Simulation summary

* NiPSe3 [C2/m], +3.6% biaxial strain in the (001) plane: HSE12s (remark: not the ground state) largest spin moment on one atom 1.661 μB
* Cu3AsSe4 [I-42m], +3% shear strain between [110] and [001]: PET-MAD-S 1.6 (machine-learned potential) (remark: without LO-TO splitting) top optical phonon 223 cm-1
* cubic ScIr3 [Pm-3m], cell parameters taken from TiIr3: HSEsol calculated band gap 0.00 eV
* monoclinic LiSeSbS [Pm], [001], [010] shear strain component = +1.5%: HSE06 (remark: doubtful: the k-points may have missed a band edge, or a crossing of bands) calculated smallest direct gap 0.230 eV
* Cd2HgZn3S6 [P3m1], +1% biaxial strain in the (10-10) plane: HSEsol+SOC calculated band gap 1.65 eV
* tetragonal Cs2SrCdBi2 [P-4m2]: HSE06 volume 44.1 Å³/atom
* VNi5 [C2/m]: PBEsol density of states within about 0.2 eV of the Fermi level 1.040 states/eV per atom, shear modulus (Hill average) 105.8 GPa, Young's modulus (Hill average) 276.5 GPa, Poisson's ratio (Hill average) 0.308, longitudinal speed of sound in a polycrystal 6.509 km/s, transverse speed of sound in a polycrystal 3.431 km/s
* monoclinic yttrium(III) sulfide (Y2S3) [C2/c]: AM05 calculated band gap 1.76 eV; vs experiment: Y2S3 (monoclinic, P21/m): band gap = 2.58 eV
* cubic HgNi [Pm-3m], biaxial ε∥ = -0.75%, (001) plane: PET-MAD-S 1.6 (machine-learned potential) volume 15.1 Å³/atom; vs experiment: unstrained HgNi (P4/mmm): volume = 13.99 Å³/atom (diffraction)
* rhombohedral KNaPbHgCl6 [R3]: vdW-DF2 hole mass (harmonic mean over directions) 1.609 m_e, highest zone-centre vibration of the computed cell 220.2 cm⁻¹, energy of mixing from K2PbHgCl6 and Na2PbHgCl6 in the R3 structure 5.277 meV/atom
* Li4AgAu3Se4 [C2/m], on the lattice of Li4AgAu3S4: HSE06 (remark: without LO-TO splitting) top optical phonon 444 cm-1
* cubic VCoSi [F-43m], biaxial ε∥ = +2.4%, (001) plane: HSE06 calculated smallest direct gap 1.626 eV
* ZrPtNi4 [F-43m], at 2.5 GPa: r2SCAN+rVV10 density of states within about 0.2 eV of the Fermi level 0.932 states/eV per atom
* trigonal MgHg2Zn3Te6 [P3m1]: r2SCAN mean electron mass 0.08 m_e
* ScPd2Au [P4/mmm]: BEEF-vdW density of states within about 0.2 eV of the Fermi level 0.239 states/eV per atom, mean Fermi velocity 3.564 10⁵ m/s, Drude plasma energy (mean over directions) 2.719 eV, Drude plasma energy (in the basal plane) 2.683 eV, Drude plasma energy (along c) 2.788 eV, resistivity times mean free path, ρλ (mean over directions) 37.79 10⁻¹⁶ Ω m²
* CaRu2Al3 [P4/mmm]: HSE06 (remark: without LO-TO splitting) top optical phonon 410 cm-1
* orthorhombic CdZn2S2Se [C222], biaxial ε∥ = +1%, (001) plane: HISS calculated band gap 2.37 eV
* monoclinic Ge2TiCl8 [C2/m]: LDA volume 23.6 Å³/atom
* trigonal Al2BPAs2 [P3m1], at p = 6 GPa: r2SCAN lowest optical phonon at the zone centre (negative if imaginary) 63.22 cm⁻¹, mean lattice thermal conductivity at 300 K 22.70 W/(m K), lattice thermal conductivity across the c axis at 300 K 23.10 W/(m K), lattice thermal conductivity along the c axis at 300 K 21.90 W/(m K), mean lattice thermal conductivity at 300 K with a single isotope of each element 22.73 W/(m K)
* AlN [P42/mnm], -1% biaxial strain in the (110) plane: r2SCAN energy relative to the unstrained cell 3.377 meV/atom, mean in-plane stress, positive in tension -4.807 GPa
* rhombohedral zinc tin arsenide (ZnSnAs2) [R3m]: CHGNet 0.3.0 (machine-learned potential) volume 26.6 Å³/atom; vs experiment: ZnSnAs2 (I-42d): volume = 25.04 Å³/atom (diffraction)
* CdZn2O3 [Cmc21]: PBEsol energy of formation -1.30 eV/atom
* monoclinic WAlO4 [C2/m], +1% biaxial (010) strain at constant perpendicular cell length: r2SCAN lowest optical phonon at the zone centre (negative if imaginary) 155.2 cm⁻¹
* tetragonal Ge2C [I-4m2]: r2SCAN calculated band gap 0.00 eV